| compound | space group | system | method | remark | highest zone-center phonon frequency [cm⁻¹] | expt. |
|---|---|---|---|---|---|---|
| lanthanum copper oxyselenide (LaCuOSe) | P4/nmm | +1% (001) biaxial strain | GGA-PBE | without LO-TO splitting | 414 | - |
| NiAs-type PtSn | P6₃/mmc | - | PET-OMAD-S (machine-learned potential) | without LO-TO splitting | 187 | - |
| CoPtPd₂Ni₄ | P4mm | - | EAM (force field) | without LO-TO splitting | 282 | - |
| Au₃Si | Fm3̄m | - | r²SCAN | without LO-TO splitting | 113 | - |
| zirconium dioxide (ZrO₂) | Pbcn | - | r²SCAN | without LO-TO splitting | 769 | ZrO2 (monoclinic, P21/c): highest zone-centre phonon = 757 cm⁻¹ (highest Raman-active mode, Raman spectroscopy) |
| ordered Ge₀.₂₅Si₀.₇₅ | R3m | pressure: 1.5 GPa | optB86b-vdW | without LO-TO splitting | 497 | Ge0.25Si0.75 (diamond-type random alloy, Fd-3m): highest zone-centre phonon = 502 cm⁻¹ (film, 300 K, Raman scattering) |
| cubic calcium fluoride | - | uniaxially strained by +1.5% along [110] | PBE+D3(BJ) | without LO-TO splitting | 320 | unstrained CaF2 (fluorite, Fm-3m): highest zone-centre phonon = 320 cm⁻¹ (Raman spectroscopy) |
| L12 Ni₃Ge | - | - | WC | without LO-TO splitting | 271 | - |
| ordered WSe₀.₅Te₁.₅ | - | two-dimensional (2D) nanosheet, uniaxially strained in-plane by +0.75%, normal to a shortest lattice vector | GGA-PBE | without LO-TO splitting | 259 | - |
| BaPbHf2O6 | Amm2 | - | vdW-DF-cx | without LO-TO splitting | 749 | - |
| 1T-platinum diselenide | P3̄m1 | (0001)-plane biaxial strain: +2.4%, cell clamped out of plane | PBE+D3(BJ) | without LO-TO splitting | 209 | - |
| Lu₃ScS₄ | Pm3̄m | - | SevenNet-0 (machine-learned potential) | without LO-TO splitting | 287 | - |
| B1 silver(I) chloride | - | - | PBE+SOC | without LO-TO splitting | 99 | highest zone-centre phonon = 119 cm⁻¹ (25 K, far-infrared reflection) |
| hexagonal diamond silicon | - | uniaxially strained by +0.5% along [11̄00] | PET-OMat-S (machine-learned potential) | without LO-TO splitting | 505 | unstrained Si (4-layer polytype, P63/mmc): highest zone-centre phonon = 516 cm⁻¹ (powder, Raman at room temperature) |
| Zr₂HfO₆ | P3̄m1 | pressure: 2.5 GPa | MACE-MPA-0 (machine-learned potential) | without LO-TO splitting | 637 | - |
| alpha-Al2S3 | P61 | -1% biaxial strain in the (0001) plane | GGA-PBE | without LO-TO splitting | 487 | - |
| Zr2TiSiO8 | Cmmm | - | r²SCAN | without LO-TO splitting | 826 | - |
| Mg₄HfN₄ | P4̄3m | - | GGA-PBE | without LO-TO splitting | 655 | - |
| Ac₃Ge | P6₃/mmc | - | PET-OMat-S (machine-learned potential) | without LO-TO splitting | 109 | - |
| Ti₃V₃GeSi₂ | P6̄2m | - | MACE-MPA-0 (machine-learned potential) | without LO-TO splitting | 366 | - |
| monoclinic indium monoselenide | C2/m | +2.4% (001) biaxial strain | r²SCAN+rVV10 | without LO-TO splitting | 209 | unstrained InSe (γ (3R), R3m): highest zone-centre phonon = 225 cm⁻¹ (single crystal, A1 nonpolar mode, Raman scattering) |
| ordered CdSe₀.₅Te₀.₅ | R3̄m | constrained to the Sn₂SeTe lattice | PET-MAD-S 1.6 (machine-learned potential) | without LO-TO splitting | 116 | - |
| WRh | P6̄m2 | - | SevenNet-0 (machine-learned potential) | without LO-TO splitting | 199 | - |
| HgCd₂SeTe₂ | I4̄m2 | constrained to the HgZn₂SeTe₂ lattice | PBEsol+D3(BJ) | without LO-TO splitting | 239 | - |
| ordered Mg₀.₂₅Zn₀.₇₅S | P3m1 | +0.75% (0001) biaxial strain | PET-OMat-S (machine-learned potential) | without LO-TO splitting | 376 | - |
| InGa₃Al₂P₆ | Cm | - | PET-MAD-S 1.6 (machine-learned potential) | without LO-TO splitting | 445 | - |
| SnSSe | P2/m | - | PBE+D3(BJ) | without LO-TO splitting | 303 | - |
| ScTaIr₆B | F4̄3m | - | MACE-MPA-0 (machine-learned potential) | without LO-TO splitting | 687 | - |
| Hf₂As₂S | P3̄m1 | - | GGA-PBEsol | without LO-TO splitting | 290 | - |
| ordered Ga₀.₅Al₀.₅P | P4̄m2 | (001)-plane biaxial strain: +1%, cell clamped out of plane | GGA-PBE | without LO-TO splitting | 413 | - |
| tetra-auricupride (AuCu) | - | -0.5% (001) biaxial strain | EAM (force field) | without LO-TO splitting | 214 | - |
| CsCl-type CaTl | Pm3̄m | - | LDA | without LO-TO splitting | 139 | - |